Simulation summary

LAK gives palladium-site copper in tetragonal PdCoSi₄ (No. 123) (1 out of 4) a N(E) within ~0.4 eV of EF of 0.207 states/eV per atom.
LDA gives the (110) surface of YScN2 (P4/mmm) (9.5 Å film) (remark: doubtful: the gap is so narrow that the bands may be crossed or inverted) a computed band gap of 0.05 eV.
vdW-DF-C09 predicts that the (100) surface plane of tetragonal ZrCuSn₂ (No. 129) (film thickness 6.2 Å) has a N(E) within ~0.2 eV of EF of 0.821 states/eV per atom.
PBEsol gives the (112̄0) surface plane of hexagonal WP (No. 187) (film thickness 8.0 Å) a N(E) within ~0.2 eV of EF of 0.754 states/eV per atom.
PBEsol gives the (100) surface plane of N-melilite La₂Si₃N₄O₃ (film thickness 7.8 Å) an electron affinity of 2.20 eV.
EAM (force field) predicts that the (110) surface plane of B2 TaW (film thickness 6.9 Å) has a surface energy σ of 2.21 J m-2.
PBE+D3 predicts that the (112̄0) surface plane of trigonal Ga₂AlAs₃ (No. 156) (film thickness 10.1 Å) has a VBM depth below vacuum of 5.06 eV.
PBE gives the (010) surface plane of rhombohedral ordered In₀.₅Ga₀.₅N (No. 166) (film thickness 7.9 Å) a ⟨dNN⟩ of 2.109 Å, a slab thickness between the outermost nuclei of 6.652 Å and a minimum distance between any two atoms of 2.037 Å.
PET-OMat-S (machine-learned potential) predicts that the (110) surface plane of tetragonal ordered Sn₀.₂₅Si₀.₂₅Ge₀.₅ (No. 122) (4.2 Å thick hydrogen-passivated film) has a surface energy referenced to the bulk and molecular H₂ of 0.234 J m-2.
r²SCAN gives hexagonal ordered Zr₀.₅Ti₀.₅N (No. 187) a unit cell dimension a of 3.069 Å, a lattice constant c of 5.305 Å, a density of 6.412 g/cc, a ⟨dNN⟩ of 2.194 Å and a minimum distance between any two atoms of 2.175 Å.
r²SCAN predicts that titanium-site vanadium in orthorhombic ordered Hf₀.₅Ti₀.₅N (No. 59) (1 out of 8) has a unit cell dimension a of 3.043 Å, a b-axis length of 5.290 Å, a lattice constant c of 5.232 Å, a doped-site bond distance d_avg, averaged over the 6 nearest neighbours of 2.152 Å and an atomic volume change ΔΩ/Ω0 of -0.570 %.
LDA predicts that a neutral Ba vacancy in BaZrO3 (Cmmm) (under +0.8% of biaxial strain in the (110) plane, 30-atom cell) has a computed width of the largest electronic gap close to EF of 3.266 eV and a computed gap between the highest occupied and lowest unoccupied levels of 0.000 eV. Experimentally, undoped BaZrO3 (Pm-3m) has a band gap of 5.02 eV (powder, diffuse reflectance).